Simulation summary

crystal	symmetry	case	measured	theory	remark	result
tetragonal Ti₂NiAl intermetallic	#139	-	-	MEAM (force field)	without LO-TO splitting	maximum zone-center phonon frequency (no LO-TO splitting) 417 1/cm
RuIrS4	P21/c	-	-	hybrid DFT (HSE06)	-	computed bandgap 0.00 eV
marcasite-type ruthenium dinitride	-	indium dopant on a ruthenium site, 1 of 8 replaced	-	DFT (r2SCAN)	-	N(E) within ~0.4 eV of E_F 0.319 states/eV per atom
FeSi-type RuSi	P213	V substituting for Ru, 1 in 16	-	DFT (r2SCAN)	-	ΔE_sub 0.35 eV
tetragonal TiPd₅Si (titanium palladium silicide)	#123	-	-	DFT-PBEsol	-	N(E) within ~0.4 eV of E_F 0.537 states/eV per atom
Nb₄AlC₃ MAX phase	-	silicon dopant on a carbon site (site 1 of 2), Si doping level: 4.17%	-	DFT (r2SCAN)	-	lattice parameter a 3.160 angstrom; lattice constant c 24.34 angstrom; average of the 6 shortest interatomic distances from the doping site 2.404 angstrom; per-atom volume change ΔV/V_0 1.412 %
Sc2IrCoGa4	Amm2	-	-	HISS	-	N(E) within ~0.2 eV of E_F 0.470 states/eV per atom
orthorhombic CdZn₂STe₂	#21	bismuth dopant on a tellurium site, Bi doping level: 12.5%	-	DFT-PBEsol	-	N(E) within ~0.4 eV of E_F 0.150 states/eV per atom
LaAg4In8	C2/m	Pt substituting for Ag (site 2 of 2), 25% Pt	-	DFT-PBEsol	-	N(E) within ~0.4 eV of E_F 0.355 states/eV per atom
monoclinic Bi₂Sb₃GaTe₉	#8	-	-	PBEsol+D3	-	N(E) within ~0.4 eV of E_F 0.181 states/eV per atom
orthorhombic FeRh₂Al₈ intermetallic	#71	(001) surface plane, thickness t = 10.7 Å	-	DFT-PBEsol	not the ground state	net magnetization 0.06 μB/atom
monoclinic Cu₂CdSiSe₃Te	#8	-	-	hybrid DFT (HSE06)	-	shortest interatomic distance d_min 2.297 angstrom
monoclinic HfPtS₃Se	#6	-	-	PET-OMAD-S+D3(BJ) (machine-learned potential)	doubtful: it relaxed to a cell whose proportions differ from the given one's by over 8%	heat of formation -0.99 eV atom⁻¹
Hf3CSb	Cmcm	(100) surface, 7.0 Å film	-	DFT-PBEsol	-	computed bandgap 0.00 eV
cubic ScTiIrNi intermetallic	#216	neutral antisite scandium on the iridium sublattice, supercell size: 32 atoms, reference: pure elements	-	DFT (r2SCAN)	-	ΔE_f 3.39 eV
trigonal In₂AlPAs₂	#164	-	-	hybrid DFT (HSE06)	-	computed bandgap 0.00 eV
Li3VOF5	P1	-	-	DFT (r2SCAN)	-	largest atomic spin magnetic moment 0.803 μB
tetragonal BeCu₂SnTe₄ (beryllium copper tin telluride)	#82	bismuth dopant on a tellurium site, 1 of 16 replaced	-	hybrid DFT (HSE06)	-	computed largest energy gap near the Fermi level 0.360 eV; computed HOMO-LUMO energy gap ΔE_HL 0.000 eV
InRhO3	Pnma	(001) surface, 5.3 Å film	-	DFT (r2SCAN)	-	surface energy per unit area 1.75 J m⁻²
hexagonal RbScTe₂ (rubidium scandium telluride)	#194	(112̄0) surface plane, thickness t = 6.4 Å	-	DFT (r2SCAN)	-	electron affinity χ 3.11 eV
Heusler ScNi₂In	-	lutetium dopant on a scandium site, 1 of 8 replaced	-	DFT (r2SCAN)	-	N(E) within ~0.4 eV of E_F 0.651 states/eV per atom
orthorhombic TaW₆Mo intermetallic	#65	chromium dopant on a molybdenum site, 1 of 4 replaced	-	hybrid DFT (HSE06)	-	N(E) within ~0.4 eV of E_F 0.312 states/eV per atom
monoclinic GaS (gallium monosulfide)	#12	freestanding sheet, 3 monolayers	GaS (2H hexagonal, P63/mmc): band gap 2.7 eV (few layers, 5 layers, spectroscopic imaging ellipsometry)	HSE06+D3(BJ)	-	computed bandgap 2.90 eV
tetragonal Sc₂ZrPd intermetallic	#123	(110) surface plane, thickness t = 11.6 Å	-	DFT (r2SCAN)	-	N(E) within ~0.2 eV of E_F 1.095 states/eV per atom
MgCd2ZnTe4	Pm	Ag substituting for Zn, 1 in 4	-	hybrid DFT (HSE06)	-	ΔE_sub 1.58 eV
orthorhombic Sc₂MnRh₃ intermetallic	#65	(010) surface plane, thickness t = 13.1 Å	-	DFT (r2SCAN)	-	vacuum work function 3.99 eV
hexagonal Co₃NiCu₂ intermetallic	#187	(112̄0) surface plane, thickness t = 3.7 Å	-	HISS	doubtful: the run may have ended in a false, metastable or unconverged electronic or spin state	largest atomic spin magnetic moment 2.387 μB
monoclinic IrCo₃Ni₄ intermetallic	#12	neutral antisite cobalt on the iridium sublattice, supercell size: 32 atoms, reference: pure elements	-	DFT (LDA)	doubtful: it includes the strain energy of another functional's geometry	ΔE_f -0.04 eV
BaTeS3	Pnma	(001) surface, 5.5 Å film	-	HISS	-	computed bandgap 3.29 eV
CrAl	Imma	(110) surface, 11.0 Å film	-	MACE-MPA-0 (machine-learned potential)	-	surface energy per unit area 2.01 J m⁻²
CoNiSi2	Pmc21	(010) surface, 5.8 Å film	-	DFT-PBEsol	-	vacuum work function 4.38 eV
monoclinic AgP₃O₈	#12	(110) surface plane, thickness t = 4.1 Å	-	hybrid DFT (HSE06)	-	computed bandgap 5.09 eV